DFT results

Nd(OH)2Br in P21/m by HSE06 (remark: 4f levels left out) => theoretical Eg 5.43 eV
CdZn4Te4Se in Imm2 by HSE06 => theoretical Eg 1.89 eV
TlHP2O7 in P21/c by r2SCAN+rVV10 => K0 27 GPa
magnesium zinc telluride Mg3ZnTe4 in P-43m, neutral missing Te atom, Te-rich limit by r2SCAN+rVV10 => formation energy E_f 3.75 eV
antiperovskite Cr3GaN, NSP calculation by r2SCAN => V/N 10.9 Å³/atom
CrB2 (chromium diboride) in R-3m by r2SCAN => K0 281 GPa; vs measured: CrB2 (P6/mmm): bulk modulus = 240.2 GPa (single crystal, 300 K, rectangular parallelepiped resonance)
Na2Cu2ThTe4 in C2/m by r2SCAN => V/N 28.5 Å³/atom
Li-Mg-Ag compound Li2Mg2Ag5 in P-1, (113) slab by r2SCAN => E_vac − EF 3.66 eV